* Ge<sub>2</sub>O<sub>3</sub> [No. 148]: MACE-MPA-0 (machine-learned potential) (remark: doubtful: it includes the strain energy of another functional's geometry) formation energy -1.61 eV/atom
* Hf2FeCu [P4/mmm], (110) surface, 6.6 Å film: PBEsol maximum site-projected spin moment 0.000 Bohr magnetons
* Co<sub>3</sub>Pt<sub>4</sub>Cu(110) [No. 123], 9.5 Å film: HISS (remark: doubtful: the cells may be in different spin or electronic states, so their differences needn't come from the stated change) N(E) within ~0.2 eV of E<sub>F</sub> 0.238 states/eV per atom, spin polarisation near the Fermi level -14.55 %, maximum site-projected spin moment 2.626 Bohr magnetons
* TiNb<sub>2</sub>Ga<sub>4</sub>(101) [No. 139], 12.6 Å film: optB88-vdW vacuum work function 4.72 eV
* Ca5Pd4Au [P4/mmm], (110) surface, 9.9 Å film: r²SCAN N(E) within ~0.2 eV of E<sub>F</sub> 0.339 states/eV per atom
* AgCl [P42/mnm], (110) surface, 7.5 Å film: HISS (remark: doubtful: the cells may differ in a second way, such as a distortion that only some of them made, so their differences needn't come from the stated change) calculated lowest direct bandgap 4.046 eV [lab value: bulk AgCl (phase not stated): smallest direct gap 5.46 eV (4.2 K, exciton peak plus binding energy, optical absorption)]
* In<sub>6</sub>Ga<sub>2</sub>Te<sub>3</sub>Se<sub>5</sub> [No. 156], neutral In vacancy (V<sub>In</sub>) (site 4 of 6), 48-atom cell, from the pure elements: HSE06+D3(BJ) (remark: doubtful: it includes the strain energy of another functional's geometry) energy of formation 2.59 eV
* CrPO<sub>5</sub> [No. 85], two-dimensional (2D) nanosheet, 1 layer: PBEsol+DMFT long-time d-shell moment in the paramagnet (maximum over sites) 1.046 Bohr magnetons, max. d-shell μ<sub>inst</sub> 1.809 Bohr magnetons
* TaVB<sub>3</sub> [No. 63]: r2SCAN+SOC N(E) within ~0.4 eV of E<sub>F</sub> 0.308 states/eV per atom
* Pd<sub>8</sub>SbTe<sub>2</sub>(100) [No. 12], 21.4 Å film: r²SCAN specific surface energy 0.52 J/m2
* Mn<sub>2</sub>CoIn [No. 216], neutral Mn vacancy (V<sub>Mn</sub>) (next to 4 Co and 4 Mn), 32-atom cell, from the pure elements: r²SCAN (remark: doubtful: the run may have ended in a false, metastable or unconverged electronic or spin state) energy of formation 4.81 eV
* tetragonal GeO<sub>2</sub>, Se dopant on a Ge site (Se<sub>Ge</sub>), 12.5% Se: evGW0@r2SCAN calculated widest gap in the density of states around E<sub>F</sub> 3.311 eV, calculated energy separation between the highest filled and lowest empty states 3.311 eV [lab value: undoped GeO2 (rutile, P42/mnm): band gap 4.68 eV (10 K, optical absorption)]
* Pt<sub>3</sub>Cu<sub>2</sub>Al<sub>3</sub> [No. 99], Au dopant on a Cu site (Au<sub>Cu</sub>) (next to 8 Al and 4 Pt), 1 in 8: HSE06 N(E) within ~0.4 eV of E<sub>F</sub> 0.282 states/eV per atom
* Mn<sub>2</sub>FeSn(110) [No. 216], 4.2 Å film: PET-OMat-S (machine-learned potential) specific surface energy 1.29 J/m2
* SnPtS<sub>2</sub>Se<sub>2</sub> [No. 8], two-dimensional (2D) nanosheet, 2 layers: r2SCAN+D3(BJ) energy of cleavage 0.36 J/m2
* Ir2Al3 [P-3m1], neutral Kr interstitial, 45-atom cell: HSE06 N(E) within ~0.4 eV of E<sub>F</sub> 0.303 states/eV per atom
* triclinic BiNbO<sub>4</sub>, Ir dopant on a Nb site (Ir<sub>Nb</sub>) (site 1 of 2), 1 in 4: rev-vdW-DF2 net spin magnetic moment per cell 1.999 Bohr magnetons, maximum site-projected spin moment 0.951 Bohr magnetons
* TaWReS6, sheet: rev-vdW-DF2 ionization energy 5.89 eV
* scheelite-type BaWO<sub>4</sub>(001), 9.4 Å film: PBEsol electron affinity (EA) 2.41 eV
* Zr<sub>2</sub>Ge [No. 157], neutral Ge vacancy (V<sub>Ge</sub>) (site 1 of 2), 27-atom cell, Ge-rich: PET-OMat-S (machine-learned potential) energy of formation 2.79 eV
* Ga6AlN7 [I-4m2], C substituting for N (site 2 of 4), 14.3% C: r²SCAN lattice constant a 3.152 angstrom, unit-cell edge length c 32.16 angstrom, average bond length at the dopant site (4 nearest neighbors) 2.029 angstrom, relative change in mean atomic volume 1.570 %
* PtGaGe [No. 216], Cu dopant on a Pt site (Cu<sub>Pt</sub>), 1 in 8: LDA N(E) within ~0.4 eV of E<sub>F</sub> 0.303 states/eV per atom
* Cr3Si-type Mo<sub>3</sub>Sn, Pb dopant on a Sn site (Pb<sub>Sn</sub>), 1 in 8: PBEsol N(E) within ~0.4 eV of E<sub>F</sub> 0.582 states/eV per atom
* HfZr<sub>5</sub>C<sub>4</sub>N<sub>2</sub> [No. 12]: PBEsol average volume per atom 12.4 Å3/atom